First-principles data

scheelite-type WCaO$_4$ was studied in r2SCAN, where its a equals 5.242 Å, its c equals 11.34 Å, its ρ equals 6.136 g/cm3, its mean NN distance equals 1.897 Å, its d$_{min}$(Ca–first shell) equals 2.438 Å and its d$_{max}$ from Ca to its first coordination shell equals 2.468 Å. In the lab, it shows a = 5.257, c = 11.372 Å (scheelite) and a density of 6.12 g/cm³ (293 K). CaSrZnN2 (I4mm) was studied in PET-OMat-S (machine-learned potential), where its min. optical phonon freq. at Γ (imag. as negative) equals 114.4 cm^-1, its average κ$_L$ at 300 K equals 2.982 W/mK, its phonon thermal conductivity κ$_{ph}$ in the plane normal to c at 300 K equals 2.894 W/mK, its lattice contribution to the c-axis thermal conductivity at 300 K equals 3.156 W/mK and its directionally averaged lattice thermal conductivity at 300 K without isotope scattering equals 3.007 W/mK. Within r2SCAN, the lanthanum copper silicide La$_2$CuSi$_3$ (P-6m2) is found to have a density of electronic states g(E) within roughly 0.2 eV on either side of the Fermi level of 0.496 states/eV per atom, a direction-averaged ω$_p$ of 3.860 eV, a ħω_p,ab of 4.619 eV, a Drude plasma frequency for light polarized along c of 1.421 eV, a product of resistivity and electron mean free path, averaged over directions of 18.55 10⁻¹⁶ Ω m² and a bulk resistivity × MFP, basal plane of 13.11 10⁻¹⁶ Ω m². intermetallic Nb$_3$MoV$_8$ (P-4m2) was studied in PET-OMat-S (machine-learned potential), where its mean atomic volume equals 15.1 Å³/atom. Within r2SCAN, Cd2HfSnO6 (R3) is found to have an a of 5.535 Å, a c of 14.21 Å, a ρ of 8.167 g/cm3, a mean NN distance of 2.085 Å, a d$_{min}$(Cd–first shell) of 2.214 Å and a d$_{max}$ from Cd to its first coordination shell of 2.222 Å. Within WC, intermetallic Sc$_4$TiNbIn$_6$ (I4/mmm) (remark: doubtful) is found to have a net magnetization of 0.00 μB/atom. Within PBEsol, the indium antimonide In$_2$Sb (C2/m) (remark: without LO-TO splitting) is found to have an ω$_{max}$(Γ) of 117 cm^-1. intermetallic CoSn$_2$ (Fm-3m) (+1% biaxial strain in the (001) plane) was studied in HSE06, where its mean atomic volume equals 19.2 Å³/atom. Experimentally, unstrained CoSn2 (I4/mcm) has a volume of 18.42 Å³/atom (diffraction). Within PBEsol, Ca$_4$Sr$_2$Te$_5$Se (C2/m) is found to have a longitudinal wave speed c$_L$ in a polycrystal of 4.001 km s⁻¹, a shear sound speed (polycrystalline) of 2.335 km s⁻¹ and a θ$_D$^el of 243.6 K. rhombohedral GeTe (+3.6% shear strain between [11-20] and [1-100]) was studied in r2SCAN, where its strain energy equals 4.093 meV atom⁻¹ and its shear stress component equals 1.292 GPa. Within PET-OMat-S (machine-learned potential), NaSrSCl (R3m) is found to have a mean atomic volume of 27.0 Å³/atom. the yttrium gold telluride Y$_2$Au$_2$Te (Amm2) was studied in PBEsol, where its ρ equals 9.030 g/cm3, its mean NN distance equals 2.948 Å and its mean separation ⟨d⟩ between gold and its 3 closest neighbors equals 2.634 Å.